At the DFT-HSE06 level, HfMoN2 [P4/mmm] shows a computed band gap Eg of 0.00 eV. According to DFT-HSE06, WMoRuCu [Pmm2] has a computed band gap Eg of 0.00 eV. At the WC level, Sn₃PbTe₄ [Pm3̄m] (P = 3 GPa) shows a computed band gap Eg of 0.00 eV. At the OFR2 level, ZnSe2 [Fm-3m] shows a computed band gap Eg of 0.00 eV. At the SG4 level, BaCaRh₄In₂ [P2/m] ((001) biaxial strain, ε = +3.6%) shows a computed band gap Eg of 0.00 eV. According to HISS, TaFe₄Hg [F4̄3m] (lattice parameters set to TaFe₄Zn values) has a computed band gap Eg of 0.00 eV. At the DFT-HSE06 level, Mg2CuScSe4 [I-4] (at 6 GPa) shows a computed band gap Eg of 3.23 eV. According to optB86b-vdW, Nb4Mo3Ni2 [P-3m1] (-2.25% uniaxial strain along [1-100], other dimensions held) has a computed band gap Eg of 0.00 eV. At the PBEsol+SOC level, ScHfP2 [R-3m] shows a computed band gap Eg of 0.00 eV. At the DFT-PBEsol level, Sc₂PtAl₄Sn₂ [I4/mmm] shows a computed band gap Eg of 0.00 eV. At the HSE06+D3 level, TiPt2SSe5 [Cm] shows a computed band gap Eg of 0.91 eV. At the evGW0@r2SCAN level, Bi₂SnTeSe₄ [P1] shows a computed band gap Eg of 1.31 eV. At the MGGAC level, Y₃PSb₂ [P3̄m1] shows a computed band gap Eg of 0.00 eV. At the HSEsol level, Mg₂YSbO₆ [R3] (sheared by +1.2% between the [0001] and [11̄00] axes) shows a computed band gap Eg of 5.24 eV. According to DFT-HSE06, Si₂CSn [Pmm2] (P = 4.5 GPa) has a computed band gap Eg of 0.00 eV. According to DFT-PBEsol, Ru₆Ag₆CuNi₃ [Fmm2] (sheared by +4.5% between the [001] and [100] axes) has a computed band gap Eg of 0.00 eV. At the GW (G0W0 from HSE06) level, C₂H₈N₂ [P2₁/c] (P = 2 GPa) shows a computed band gap Eg of 7.54 eV. At the DFT-HSE06 level, BaLaC [P4/nmm] (lattice parameters set to BaLaO values) shows a computed band gap Eg of 0.00 eV. According to DFT-PBEsol, Mo₃B₄ [Immm] (lattice parameters set to Cr₃B₄ values) has a computed band gap Eg of 0.00 eV. According to DFT (LDA), C40 VSi2 [P6422] has a computed band gap Eg of 0.00 eV. In experiments on it, the band gap is 0 eV (a metal, no gap). At the evGW@r2SCAN level, LaGaWO₆ [P312] shows a computed band gap Eg of 5.15 eV. According to DFT-PBEsol, PdTa2O6 [Cmmm] has a computed band gap Eg of 0.00 eV. At the OFR2 level, WCo₂Pt [I4̄m2] (non-spin-polarized) shows a computed band gap Eg of 0.00 eV. According to PBEsol0, CsKTeSe [P3m1] (+2.4% uniaxial deformation along [112̄0]) has a computed band gap Eg of 2.08 eV. At the DFT-HSE06 level, Sr₃SnH₂ [Cmcm] shows a computed band gap Eg of 0.57 eV. At the PBE0 level, Pb₃CaO₄ [Cmmm] shows a computed band gap Eg of 0.81 eV. At the DFT-PBEsol level, YBO₂Se [Cmc2₁] shows a computed band gap Eg of 2.29 eV. In experiments on YBO2Se (Cmc21), the band gap is 3.45 eV (optical). At the DFT (LDA) level, Ca2AgHgAs2 [P-6m2] shows a computed band gap Eg of 0.00 eV. According to DFT-r2SCAN, PdInSn [R3m] has a computed band gap Eg of 0.00 eV. At the HISS level, LaMnSbO₆ [P312] (P = 6 GPa) shows a computed band gap Eg of 5.02 eV. According to GW (G0W0 from PBE), MgHgCdS3 [P3m1] (on the lattice of MgHgZnS3) has a computed band gap Eg of 1.57 eV. At the optPBE-vdW level, Cd2SnO4 [Pbam] shows a computed band gap Eg of 0.41 eV.